Computed values

Calculations on the (100) facet of CaYAlO4 (calcium yttrium aluminate) (No. 107) with HSE06, as a correction to r2SCAN+rVV10 yield an ionization energy I from DFT-HSE06 of 5.70 eV and a hybrid-functional (HSE06) electron affinity at the most stable facet of 0.57 eV.
With HSE06, we obtain for Cs2UO4 (I4/mmm) a calculated direct band gap of 3.81 eV.
Calculations on Ag2CdSiS4 (No. 121) with HSE06 with spin-orbit coupling yield an energy gap Eg from the HSE06 hybrid functional with spin–orbit interaction of 2.11 eV, a valence-band-edge spin splitting calculated with HSE06 of 3 meV, a HSE06 linear spin-splitting constant α_VBM of 0.14 eV Å, a Rashba character of the spin texture around the valence band maximum in HSE06 of 14 %, a HSE06 VB-edge uniaxial spin fraction of 85 % and an overall single-axis fraction of the VBM spin texture (HSE06) of 50 %. Experimentally, Ag2CdSiS4 (Pmn21) has a band gap of 2.56 eV (powder, diffuse reflectance).
Calculations on FeAl7Si8O28 (No. 1) with r²SCAN yield a D_calc of 3.26 g/cm^3, a formation energy with respect to competing phases of 18 meV/atom and a cohesive energy per atom of 6.38 eV/atom.
With DD-r2SCANH with spin-orbit coupling, we obtain for N2SeS2O2 (No. 15) a calculated energy band gap of 3.18 eV.
With r²SCAN, we obtain for a neutral Ni vacancy (VNi) in La2Ni2Ag (No. 65) (under nickel-rich conditions) an E_form of 0.49 eV.
Calculations on the (010) Ba2YInSe5 surface (No. 36) with r2SCAN+rVV10 yield a specific surface energy of 0.52 J/m².
Calculations on Mn4Ni15Ga (No. 123) with r²SCAN yield a shear modulus of 97 GPa and a Young's modulus of 250 GPa.
With r2SCAN+rVV10, we obtain for the (100) Zn4P6ON12 surface (No. 217) (atoms: as cut) a semilocal ionization energy of 6.09 eV and an electron affinity Eea calculated with a semilocal XC functional of 2.61 eV.
With derived from a search for surface states (r2SCAN), we obtain for Zn2GeSiN4 (No. 4) a surface band gap as a percentage of the bulk gap at the semi-local level of 82 %.
Calculations on Sr3Ge2O7 (No. 14) with r2SCAN+rVV10 yield a D_calc of 4.47 g/cm^3, a formation energy with respect to competing phases of 13 meV/atom and a cohesive energy per atom of 5.52 eV/atom.
Calculations on Mo2SeS3 (P21/m) with r2SCAN+rVV10 yield a total magnetic moment per atom of 0.00 μB/atom.